Computed values

At the PET-MAD-S 1.6 (machine-learned potential) level, MgSe (P42/mnm) shows an atomic volume of 27.5 Å³/atom.
According to r2SCAN+D3(BJ), N2S3O2 (C2/c) (at 6 GPa) has an atomic volume of 13.5 Å³/atom.
At the r2SCAN meta-GGA level, In3B2As5 (R3m) shows an atomic volume of 22.4 Å³/atom.
According to r2SCAN meta-GGA, yttrium gallium nitride (Y5GaN6) (P2/m) has an atomic volume of 13.9 Å³/atom.
At the PET-MAD-S 1.6 (machine-learned potential) level, tantalum niobium ruthenium nitride (TaNb2RuN4) (P3m1) shows an atomic volume of 10.8 Å³/atom.
According to HSE06 hybrid DFT, ZrIr2Zn (P4/mmm) has an atomic volume of 15.4 Å³/atom.
At the r2SCAN+rVV10 level, chromium tantalum arsenide (CrTaAs2) (P-3m1) shows an atomic volume of 17.2 Å³/atom.
At the GFN1-xTB (tight binding) level, Al5P4As (Imm2) (at p = 2 GPa) shows an atomic volume of 20.9 Å³/atom.
At the DFT-LDA level, scandium disilicide (ScSi2) (Cmcm) shows an atomic volume of 15.9 Å³/atom. In the lab, ScSi2 (P6/mmm) shows a volume of 14.97 Å³/atom (diffraction).
According to DFT (PBEsol), Ba2Pd2Si3Ge3 (C2) has an atomic volume of 20.1 Å³/atom.
At the DFT (PBEsol) level, intermetallic SrHg (Pm-3m) shows an atomic volume of 30.2 Å³/atom. Experiment gives it a volume of 30.93 Å³/atom (diffraction).
According to PET-MAD-S 1.6 (machine-learned potential), In2GaAsSb2 (P-4m2) (at 2 GPa) has an atomic volume of 29.6 Å³/atom.
According to DFT (PBEsol), HfIrCu (Cmcm) (+0.8% biaxial strain in the (010) plane) has an atomic volume of 15.9 Å³/atom.
At the HSEsol level, intermetallic PdNi2Ga (P4/mmm) (-1.6% biaxial strain parallel to (110)) shows an atomic volume of 12.1 Å³/atom.
At the SG4 level, intermetallic CdY4Zn2Al (R-3m) shows an atomic volume of 23.1 Å³/atom.
According to DFT-LDA, Ga3AlSb3As (Cm) has an atomic volume of 26.5 Å³/atom.